Calculated properties

[GGA-PBE] hexagonal MgB2: ΔE_f = -0.1 eV atom⁻¹; vs measured: formation enthalpy -55.66 kJ/mol (calorimetry)
[r2SCAN+rVV10] RbFeCl4 (rubidium iron chloride) (No. 121): ΔE_f = -1.6 eV atom⁻¹
[r2SCAN meta-GGA] SrHg2Tl intermetallic (No. 225): ΔE_f = -0.4 eV atom⁻¹
[r2SCAN+rVV10] PbHg3Br5 (lead mercury bromide) (No. 139): ΔE_f = -0.6 eV atom⁻¹